DFT results

Formula, Symmetry, Case, lab value, Functional, Volume [Å³ per atom]
AlCoPd2, #156, at 2.5 GPa, -, PET-OMat-S (machine-learned potential), 13.8
ZnCd3Se4, #4, -, -, r2SCAN meta-GGA, 27.2
Hg3Mg2STe4, #8, -, -, PET-MAD-S 1.6 (machine-learned potential), 32.4
W2SeTe3, #156, -2.4% equibiaxial strain in (0001), -, PBE+D3(BJ), 22.2
ZnNi3, #221, -, -, r2SCAN+rVV10, 10.9
In2CO, #166, -0.8% axial strain in the [0001] direction, -, SevenNet-l3i5 (machine-learned potential), 13.9
HfSiC2, #186, +1.5% axial strain in the [11-20] direction, -, CHGNet 0.3.0 (machine-learned potential), 12.8
AgCoVO4, Pnma, -, -, PBE+U, 12.4
Ge2STe, #123, -, -, DFT (PBE), 23.8
InAg3O2, R-3m, -, -, PBE+D3(BJ), 19.0
HfAl2SrO6, #44, -, -, DFT (PBE), 10.6
TaGe2, #139, -, TaGe2 (P6222): volume 15.79 Å³/atom (diffraction), DFT (PBEsol), 15.9
Ti6Ni16Si7, Fm-3m, -, -, DFT (PBE), 12.0
PtMn3N, #166, at 4 GPa, PtMn3N (Pm-3m) at ambient pressure: volume 12.53 Å³/atom (diffraction), DFT (PBEsol), 10.6
zinc-blende CdO, -, -, CdO (Fm-3m): volume 12.95 Å³/atom (diffraction), DFT (PBEsol), 16.3
Nb2TaNa3O9, #65, -, -, DFT (PBEsol), 12.3
hcp Sn, P63/mmc, started as hcp, Sn (I41/amd): volume 27.05 Å³/atom (diffraction), DFT (PBEsol), 26.2
Ga4InSb5, #160, -2% equibiaxial strain in (0001), -, DFT (PBEsol), 28.9
Hf2SSe3, #164, "P-3m1 ordering, 12% unlike pairs", -, MACE-MPA-0+D3(BJ) (machine-learned potential), 23.2
gamma-TaNO, -, +0.8% axial strain in the [001] direction, unstrained TaNO (C2/m): volume 13.51 Å³/atom (diffraction), MACE-MPA-0 (machine-learned potential), 13.9
CaCoNiAs2, I-4m2, +1% biaxial strain in the (110) plane, -, DFT (PBEsol), 16.1
WRe3STe7, Pm, -, -, rev-vdW-DF2, 24.6
NiCoNb2Si2, #166, -, -, DFT (PBEsol), 15.1
Sn2PF, #31, -, -, rev-vdW-DF2, 24.0
Nb2HfCN2, #156, -1.5% equibiaxial strain in (0001), -, BLYP, 11.7
PtGe, F-43m, -, PtGe (Pnma): volume 16.14 Å³/atom (diffraction), DFT (PBEsol), 21.4
double perovskite TaLa2LiO6, -, +2% equibiaxial strain in (001), -, PET-MAD-S 1.6 (machine-learned potential), 13.1
BaAl2SnO6, P4/mmm, at 16 GPa, -, rigid-ion Morse (force field), 10.0
Au8S, #71, -, -, MACE-MPA-0 (machine-learned potential), 19.7
TiMg2SiO6, #146, -, -, PBE+U, 9.8
PbGeSi2O8, #6, -, -, PET-OMAD-S+D3(BJ) (machine-learned potential), 9.5
TaCo2Al, P4/mmm, -, -, DFT (PBE), 12.9